First-principles data

r²SCAN gives ScS2 [P2/c] a ΔH_f of -1.8 eV per atom.
r2SCAN+rVV10 gives Mn3Se2S [P-6m2] a ΔH_f of -0.9 eV per atom.
r²SCAN predicts that TiIr2O6 [P-42_1m] has a ΔH_f of -1.7 eV per atom.
r²SCAN predicts that SrMo2O4 [P4/mmm] (spin-paired calculation) has a ΔH_f of -2.3 eV per atom.
r2SCAN+U gives YCoMnF7 [P2_12_12_1] a ΔH_f of -3.4 eV per atom.
r²SCAN gives Zn3TeO6 [C2/c] a ΔH_f of -1.5 eV per atom.
r2SCAN+rVV10 gives MnSnS2 [C2/c] a ΔH_f of -0.7 eV per atom.
r2SCAN+U predicts that FeCrO3 [R-3] has a ΔH_f of -2.0 eV per atom.
As measured, LiNiO2 (R-3m) has a formation enthalpy of -593.2 kJ/mol (powder, 298 K, high-temperature oxide melt drop solution calorimetry). r2SCAN+U predicts that LiNiO2 [Cc] has a ΔH_f of -1.5 eV per atom.
r2SCAN+rVV10 gives ScBePS [P3m1] a ΔH_f of -1.4 eV per atom.
r2SCAN+rVV10 gives YSnON [R3m] a ΔH_f of -1.7 eV per atom.
r2SCAN+U predicts that NiGeWO6 [Pbcn] has a ΔH_f of -1.9 eV per atom.
r²SCAN gives Sr3MoTe5 [P63/mcm] a ΔH_f of -1.3 eV per atom.
r²SCAN predicts that Pa2InSb [I4/mmm] has a ΔH_f of -0.3 eV per atom.
r²SCAN gives Ag2Zn2SiO5 [Pc] a ΔH_f of -1.6 eV per atom.
r2SCAN+rVV10 gives MoSeS [P-3m1] a ΔH_f of -0.9 eV per atom.
r²SCAN gives Cr3BC [Pnma] a ΔH_f of -0.1 eV per atom.
r²SCAN gives Mg5B4 [P-3m1] a ΔH_f of -0.1 eV per atom.
HSE gives Fe2GeO5 [Ima2] a ΔH_f of -1.7 eV per atom.
r2SCAN+rVV10 gives Cr2Si [Pmmn] a ΔH_f of -0.2 eV per atom.
r2SCAN+rVV10 predicts that LaHf3As4 [P6_3/mmc] has a ΔH_f of -1.3 eV per atom.
r2SCAN+rVV10 gives Mg2Ti2Se5 [P2_1/m] a ΔH_f of -1.4 eV per atom.
r2SCAN+U predicts that CoPd2ZrO6 [C2/m] has a ΔH_f of -1.7 eV per atom.
r2SCAN+U gives MnZrF8 [C2] a ΔH_f of -3.2 eV per atom.